Computed values

Q: What does PBEsol give for 2H-SiC in P63mc (+0.5% biaxial strain in the (10-10) plane)?
A: The volume is 10.4 Å3/atom.
Measurements on unstrained SiC (P63mc) find a volume of 10.34 Å³/atom (diffraction).

Task: estimate the PBEsol result for rock-salt ScSb in Fm-3m.
Answer: volume 24.5 Å3/atom
In the lab, ScSb (Fm-3m) shows a volume of 24.87 Å³/atom (diffraction).

Task: estimate the rVV10 result for TaW2CN2 in P-6m2.
Answer: volume 10.9 Å3/atom

Task: estimate the PBEsol result for fluorite-type PtSn2 in Fm-3m.
Answer: volume 22.4 Å3/atom
In the lab, it shows a volume of 22.25 Å³/atom (diffraction).

Task: estimate the rev-vdW-DF2 result for InAlO3 in R3m, rhombohedral (ε_biax = -0.5% in the (0001) plane).
Answer: volume 11.0 Å3/atom

Q: What does LDA give for Ga2AlP2As in I-4m2, tetragonal?
A: The volume is 20.6 Å3/atom.

Q: What does PBEsol give for TiSi2C3 in P3m1 (+0.75% biaxial strain in the (0001) plane)?
A: The volume is 11.3 Å3/atom.

Q: What does PBEsol+SOC give for AlBPSb in P3m1 (+2.4% uniaxial strain along [0001])?
A: The volume is 19.7 Å3/atom.

Q: What does r2SCAN give for AlBN2 in R3m, rhombohedral?
A: The volume is 8.2 Å3/atom.

Task: estimate the MACE-MPA-0 (machine-learned potential) result for indium nitride (10 GPa).
Answer: volume 15.0 Å3/atom
In the lab, InN (P63mc) at ambient pressure shows a volume of 15.39 Å³/atom (diffraction).

Task: estimate the revTPSS result for half-Heusler NbCoSb.
Answer: volume 17.2 Å3/atom

Task: estimate the PBEsol result for half-Heusler HfPtGe (uniaxial [001] strain of +1.6%).
Answer: volume 19.1 Å3/atom

Q: What does Vashishta (force field) give for indium phosphide (uniaxial [001] strain of -1.5%)?
A: The volume is 25.2 Å3/atom.
Experiment gives unstrained InP (F-43m) a volume of 25.03 Å³/atom (diffraction).

Q: What does MACE-MPA-0 (machine-learned potential) give for AlB2-type zirconium diboride?
A: The volume is 10.4 Å3/atom.
In the lab, it shows a volume of 10.18 Å³/atom (diffraction).

Q: What does AM05+SOC give for platinum (uniaxial [110] strain of +1.5%)?
A: The volume is 15.0 Å3/atom.
In experiments on unstrained Pt (Fm-3m), the volume is 15.09 Å³/atom (diffraction).

Q: What does PBEsol give for Mg2SiO4 in Fd-3m (at 2.5 GPa)?
A: The volume is 9.3 Å3/atom.
Experimentally, Mg2SiO4 (Fd-3m) at ambient pressure has a volume of 9.36 Å³/atom (diffraction).

Task: estimate the r2SCAN result for TaMoN2 in P-6m2.
Answer: volume 10.4 Å3/atom

Task: estimate the PBEsol result for AlB2-type tantalum diboride in P6/mmm, hexagonal (8 GPa).
Answer: volume 8.8 Å3/atom
In the lab, TaB2 (P6/mmm) at ambient pressure shows a volume of 8.81 Å³/atom (diffraction).

Task: estimate the PBE result for InAl2NAs2 in I-4m2, tetragonal (ε_biax = -1% in the (001) plane).
Answer: volume 19.6 Å3/atom

Q: What does PET-OMat-S (machine-learned potential) give for ScY2GaN4 in R-3m?
A: The volume is 12.7 Å3/atom.

Q: What does PBE give for NaAlSi in P4/nmm?
A: The volume is 21.0 Å3/atom.
In experiments on it, the volume is 21.03 Å³/atom (diffraction).

Q: What does PBE give for bismuth oxysulfide in P-3m1, trigonal?
A: The volume is 18.9 Å3/atom.

Q: What does PBEsol give for CdO in Fm-3m (at 2 GPa)?
A: The volume is 12.9 Å3/atom.
In the lab, CdO (Fm-3m) at ambient pressure shows a volume of 12.95 Å³/atom (diffraction).

Q: What does PBEsol give for SiGe in Pmma?
A: The volume is 21.3 Å3/atom.